DD-PBE0 run on KTlO (space group C2/m), -3.6% uniaxial strain along [010], other dimensions held finished: computed E_g = 2.12 eV
PBEsol+D3(BJ) run on gold aluminum selenide AuAlSe2 (space group No. 160) finished: computed E_g = 0.00 eV
PBEsol run on Cu4PbSiS4Se2 (space group Cm) finished: computed E_g = 0.00 eV
PBEsol run on intermetallic Co2AlSn2 (space group No. 164) finished: K_0 = 139 GPa
MACE-MPA-0 (machine-learned potential) run on V3Co2 (space group C2/c) finished: frequency of the lowest Γ-point optical mode (negative values denote imaginary frequencies) = 31.20 1/cm
PBEsol run on ordered Ga0.75Al0.25N (space group No. 156), [0001] axis strained uniaxially by +1.6% finished: V/N = 11.3 Å³ per atom
r²SCAN run on intermetallic Ba2IrNiZn6 (space group No. 166), [1-100] axis strained uniaxially by +2% finished: V/N = 21.7 Å³ per atom
HLE17 run on C2H6Hg (space group P21/c), +1.12% shear strain between [001] and [010] (remark: doubtful) finished: hole effective mass (harmonic mean over directions) = 3.204 m₀
r²SCAN run on TiMnO3-II, under 10 GPa pressure finished: volume strain ε_V = -4.859 %
PBEsol run on alpha-AgSbS2 (space group C2/c), -1.2% biaxial strain in the (100) plane finished: V/N = 21.9 Å³ per atom [expt.: unstrained AgSbS2 (C2/c): volume 23.17 Å³/atom (diffraction)]
SevenNet-0+D3(BJ) (machine-learned potential) run on NaSrHfNbO6 (space group F-43m), +3% biaxial strain in the (001) plane finished: V/N = 14.0 Å³ per atom
r²SCAN+D3(BJ) run on Zr4O4TeS3 (space group No. 107) finished: threshold energy for strong absorption (10 per micrometer) = 2.392 eV, R(589 nm) = 29.95 %, optical constant n at 589 nm = 3.415, imaginary refractive index (589 nm) = 0.091, optical constant n at 193 nm = 2.084, imaginary refractive index (193 nm) = 1.763
PET-OMat-S (machine-learned potential) run on intermetallic Ni3Ag2Al (space group No. 12) (remark: doubtful: the cell is unstable against strain in DFT) finished: G_VRH = 28.14 GPa, E_VRH = 79.22 GPa, ν_VRH = 0.408, polycrystalline longitudinal sound velocity = 4.577 km/s, polycrystalline shear wave velocity = 1.806 km/s, elastic Debye temperature θ_D = 256.3 K
MACE-MPA-0 (machine-learned potential) run on cubic BiO2 finished: formation energy per atom = -1.08 eV atom⁻¹
PBEsol run on intermetallic MnCoPd2 (space group No. 12), with the lattice vectors of MnCoNi2 (remark: doubtful) finished: average nearest-neighbor distance ⟨d_NN⟩ = 2.456 Å, mean bond length between the Pd site and its 12 nearest neighbours = 2.479 Å
BEEF-vdW run on CoRuNi2 (space group Pmm2), Pmm2 order finished: mean density of states in a window of roughly ±0.4 eV centred on E_F = 1.391 states/eV per atom, electron spin polarization in an energy window around E_F = -25.17 %, maximum atom-resolved spin moment = 1.555 Bohr magnetons